Simulation summary

Compound; Symmetry; Method; Enthalpy of formation [eV atom⁻¹]; expt.
monoclinic CdCo7O8; Cm, No. 8; PBE+U; -1.29; -
A15 Mo3Ga; Pm-3n; PET-OMat-S (machine-learned potential); -0.14; formation enthalpy -66.4 kJ/mol, or -0.172 eV/atom (powder, high-temperature direct synthesis calorimetry)
monoclinic In3Ga4AlSb8; Pm, No. 6; r2SCAN+rVV10; -0.19; -
NiSi2; I4/mmm; PBEsol; -0.08; NiSi2 (Fm-3m): formation enthalpy -20.85 kcal/mol (298 K)